{"compound": "monoclinic K2Ag2ThS4", "space_group": "C2/m", "system": "uniaxial [100] strain of +1.6%", "method": "HSE", "calculated smallest direct gap [eV]": 2.425, "energy relative to the unstrained cell [meV/atom]": 1.389, "uniaxial stress, positive in tension [GPa]": 1.087}
{"compound": "BN", "space_group": "P-6m2", "system": "+1% uniaxial strain along [0001]", "method": "r²SCAN+rVV10", "calculated smallest direct gap [eV]": 5.074, "experiment": "BN (hexagonal layered, P63/mmc): smallest direct gap = 6.36 eV (film, 300 K, photocurrent excitation spectroscopy)"}
{"compound": "rhombohedral In3GaSe2S2", "space_group": "R3m", "method": "N12-SX", "calculated smallest direct gap [eV]": 1.602}
{"compound": "orthorhombic SrZrO3 (strontium zirconium oxide)", "space_group": "Imma", "method": "HSE", "calculated smallest direct gap [eV]": 5.308}